First-principles data

With DFT-HSE06, we obtain for RhLaO3 in Pnma a calculated band gap of 2.14 eV. Measurements on it find a band gap of 1.35 eV.
Calculations on Mo9H11 in R-3m with DFT-r2SCAN yield a density of 8.85 g/cm³, an energy above competing phases of 25 meV/atom, a cohesive energy of 3.79 eV/atom and a states at Fermi level of 0.34 per eV per atom.
With r2SCAN+rVV10, we obtain for HgNa4As2 in I212121 a formation energy of -0.44 eV/atom.
Calculations on Na5Ni2Sn5As6 in P3m1 with DFT-PBEsol yield a volume of 23.6 Å³/atom.
With DFT-r2SCAN, we obtain for FeMnTa in Imma a net magnetic moment of 1.25 μB/atom.
Calculations on PtFeGe2 in P21/m with r2SCAN with spin-orbit coupling, self-consistent yield a self-consistent anisotropy constant K in r2SCAN of 1.83 MJ/m³ and a self-consistent anisotropy energy per magnetic atom in r2SCAN of 0.689 meV.
Calculations on Zn3PrAs3 in P63/mmc with DFT-PBE yield a density of 5.85 g/cm³, an energy above competing phases of -8 meV/atom and a states at Fermi level of 0.03 per eV per atom.
With DFT-r2SCAN, we obtain for TcLi2O3 in R-3c a formation energy of -1.95 eV/atom.
Calculations on Hg3Se2Cl2 in I213 with DFT-HSE06 yield a calculated band gap of 2.91 eV. In experiments on it, the band gap is 3.2 eV (diffuse reflectance).
Calculations on I2O5 in Cc with r2SCAN+D4 yield a volume of 16.3 Å³/atom.
Calculations on Mn3CdO4 in Pm-3m with r2SCAN+U yield a density of 6.12 g/cm³ and an energy above competing phases of 39 meV/atom.
With DFT-r2SCAN, we obtain for Fe2Mn2Ba3O8 in P1 a formation energy of -2.25 eV/atom.
Calculations on melilite-type CoBa2Si2O7 with DFT-r2SCAN (remark: the magnetic order is undecided) yield a largest atomic moment of 2.48 μB, a magnetisation of 0.00 T and a lead of parallel spins over the best other order of -6 meV per magnetic atom.
Calculations on MgNaP in P63/mmc with DFT-HSE06 yield a calculated least direct gap of 1.95 eV, a density of 2.05 g/cm³ and an energy above competing phases of 134 meV/atom.
With r2SCAN+U, with Eu³⁺ and U = 5 eV, we obtain for EuOBr in P4/nmm (U: 5, valence: 3) a position of the highest filled 4f level by r2SCAN+U of -4.2 eV and a position of the lowest empty 4f level by r2SCAN+U of 1.6 eV.
Calculations on FeBe5 in F-43m (no spin) with DFT-r2SCAN yield a shear modulus of 116 GPa and a Young's modulus of 279 GPa.
Calculations on ordered Mg0.4Cd0.6S in R3m with DFT-r2SCAN yield a volume of 24.2 Å³/atom.
Calculations on FeCsO2 in Pnma with DFT-r2SCAN yield a largest atomic moment of 3.47 μB, a magnetisation of 0.00 T and a lead of parallel spins over the best other order of -506.8 meV per magnetic atom. In the lab, FeCsO2 (Pbca) shows an ordered moment of 3.9 μB (for Fe, neutron powder diffraction).
With DFT-PBE, we obtain for Cs2TeOF4 in Cmcm a net magnetic moment of 0.00 μB/atom.
With DFT-r2SCAN, we obtain for ordered Mg0.5Cd0.5N6 in I-4 a calculated band gap of 4.26 eV.
Calculations on NaPF6 in R-3 with DFT-r2SCAN yield a formation energy of -2.93 eV/atom.
Calculations on ErTa2B6 in P6/mmm with DFT-PBE (remark: 4f moments left out) yield a net magnetic moment of 0.00 μB/atom.
Calculations on Tl3BO3 in P-62m with rev-vdW-DF2 yield a density of 6.23 g/cm³ and an energy above competing phases of 215 meV/atom.
With an optimally tuned hybrid (PBE-based), we obtain for Mg2CaAs2 in P-3m1 a tuned share of exact exchange at short range of 30.7 % and a spread of the Wannier function that it's tuned on of 3.24 Å².
With DFT-PBE, we obtain for Pb3O2(TeO3) in Cmc21 a volume of 20.3 Å³/atom.
With DFT-PBE, we obtain for VHgAgO4 in C2 a formation energy of -1.27 eV/atom.
Calculations on TlAg5Te3 in P21/m with DFT-PBE yield a formation energy of -0.10 eV/atom.
Calculations on perovskite LuLaO3 with DFT-HSE06 yield a calculated band gap of 6.36 eV. Measurements on it find an optical gap of 5.6 eV (at an unstated temperature, on a single crystal).
With r2SCAN+D4, we obtain for C7H8S2 in P1 a formation energy of -0.01 eV/atom.
Calculations on NiMgO2 in P4/mmm with HSE06+D3 yield a calculated band gap of 4.78 eV.
With r2SCANh, we obtain for MoNaRbO4 in Cc a volume of 20.4 Å³/atom.
Calculations on BeNaH3 perovskite with DFT-r2SCAN yield a volume of 7.3 Å³/atom.